First-principles data

Task: estimate the DFT-LDA result for In3Al3NSb5 in P3m1.
Answer: electronic DOS in a window of about ±0.4 eV centered on the Fermi energy 0.149 states/eV per atom

Task: estimate the GGA-PBEsol result for Cd3Cu4O7 in Imm2, #44.
Answer: electronic DOS in a window of about ±0.4 eV centered on the Fermi energy 0.358 states/eV per atom, spin polarization near EF -1.23 % and largest on-site spin moment 0.072 Bohr magnetons

Task: estimate the WC result for TiIr3O8 in C2/m, #12 (under uniaxial strain of +3.6% in the [010] direction).
Answer: electronic DOS in a window of about ±0.4 eV centered on the Fermi energy 0.420 states/eV per atom

Task: estimate the GGA-PBEsol result for Ba2LaCu2TlO7 in Pmm2, #25 (under uniaxial strain of +1% in the [001] direction) (remark: doubtful).
Answer: electronic DOS in a window of about ±0.4 eV centered on the Fermi energy 0.159 states/eV per atom

Task: estimate the GGA-PBEsol result for ordered Co2Si0.25Ge0.75 in P-6m2, #187 (remark: doubtful: the average over energy may be far from the value at the Fermi level itself, and can even change the other way).
Answer: electronic DOS in a window of about ±0.4 eV centered on the Fermi energy 1.196 states/eV per atom

Task: estimate the r²SCAN result for ordered NiGe0.25Si0.75 in Cmc21, #36.
Answer: electronic DOS in a window of about ±0.4 eV centered on the Fermi energy 0.258 states/eV per atom

Task: estimate the rSCAN result for In6NP3Sb2 in P3m1, #156 (under uniaxial strain of -2.4% in the [1-100] direction, other dimensions fixed) (remark: doubtful: the k-mesh, or the interpolation on it, may be too coarse).
Answer: electronic DOS in a window of about ±0.4 eV centered on the Fermi energy 0.073 states/eV per atom

Task: estimate the GGA-PBEsol result for Pb2SnHgTe4 in P4mm (remark: doubtful).
Answer: electronic DOS in a window of about ±0.4 eV centered on the Fermi energy 0.250 states/eV per atom

Task: estimate the GGA-PBEsol result for CuAlCr4S8 in F-43m (at 12 GPa).
Answer: electronic DOS in a window of about ±0.4 eV centered on the Fermi energy 0.253 states/eV per atom, spin polarization near EF 21.73 % and largest on-site spin moment 2.556 Bohr magnetons
In the lab, CuAlCr4S8 (F-43m) at ambient pressure shows an ordered moment of 2.2 μB (for Cr, 2 K, powder neutron diffraction).

Q: What does GGA-PBE give for Ni3Al7 in Im-3m, #229 (in the Pt3Al7 lattice) (remark: doubtful)?
A: The electronic DOS in a window of about ±0.4 eV centered on the Fermi energy is 0.287 states/eV per atom.

Q: What does GGA-PBE give for ordered Ta0.5Nb0.5P in Pmc21, #26?
A: The electronic DOS in a window of about ±0.4 eV centered on the Fermi energy is 0.247 states/eV per atom and the energy per atom referenced to the Pmm2 atomic arrangement is -0.019 meV per atom.

Q: What does revPBE+D3(BJ) give for Cu2TeSe in P-6m2 (at 6 GPa)?
A: The electronic DOS in a window of about ±0.4 eV centered on the Fermi energy is 0.347 states/eV per atom.

Q: What does GGA-PBE give for HfTaC2 in P2/m, #10 (under uniaxial strain of +1.2% in the [100] direction)?
A: The electronic DOS in a window of about ±0.4 eV centered on the Fermi energy is 0.260 states/eV per atom, the energy relative to the unstrained structure is 2.371 meV per atom and the uniaxial stress (+ tensile, − compressive) is 5.602 GPa.

Task: estimate the AM05 result for fcc nickel (ferromagnetically ordered).
Answer: electronic DOS in a window of about ±0.4 eV centered on the Fermi energy 1.596 states/eV per atom, spin polarization near EF -67.94 % and largest on-site spin moment 0.675 Bohr magnetons
In the lab, Ni (fcc, Fm-3m) shows an ordered moment of 0.6 μB (for Ni, 0 K, neutron diffraction).

Q: What does PBE+rVV10L give for AuInI4 in R-3m, #166?
A: The electronic DOS in a window of about ±0.4 eV centered on the Fermi energy is 0.800 states/eV per atom.

Task: estimate the r2SCAN+rVV10 result for Hf4ZrSe9Te in P3m1, #156.
Answer: electronic DOS in a window of about ±0.4 eV centered on the Fermi energy 0.094 states/eV per atom

Task: estimate the DFT-LDA result for ordered Pd2Ge0.75Si0.25 in Pmm2, #25.
Answer: electronic DOS in a window of about ±0.4 eV centered on the Fermi energy 0.459 states/eV per atom

Task: estimate the r²SCAN result for Ta4WHf2C7 in Cm, #8.
Answer: electronic DOS in a window of about ±0.4 eV centered on the Fermi energy 0.255 states/eV per atom

Q: What does GGA-PBE give for GeMoS4 in Imma, #74?
A: The electronic DOS in a window of about ±0.4 eV centered on the Fermi energy is 0.451 states/eV per atom.

Q: What does GGA-PBEsol give for Ni2Co3AgAl6 in P-3m1?
A: The electronic DOS in a window of about ±0.4 eV centered on the Fermi energy is 0.616 states/eV per atom.

Task: estimate the rev-vdW-DF2 result for ScBN2 in P-6m2.
Answer: electronic DOS in a window of about ±0.4 eV centered on the Fermi energy 0.285 states/eV per atom

Q: What does GGA-PBE give for W2Mo5N7 in P-6m2, #187?
A: The electronic DOS in a window of about ±0.4 eV centered on the Fermi energy is 0.563 states/eV per atom.

Q: What does LAK give for orthorhombic NiGe in Pnma?
A: The electronic DOS in a window of about ±0.4 eV centered on the Fermi energy is 0.285 states/eV per atom.

Task: estimate the rSCAN result for Hf4Zr2CP5 in Cm, #8.
Answer: electronic DOS in a window of about ±0.4 eV centered on the Fermi energy 0.362 states/eV per atom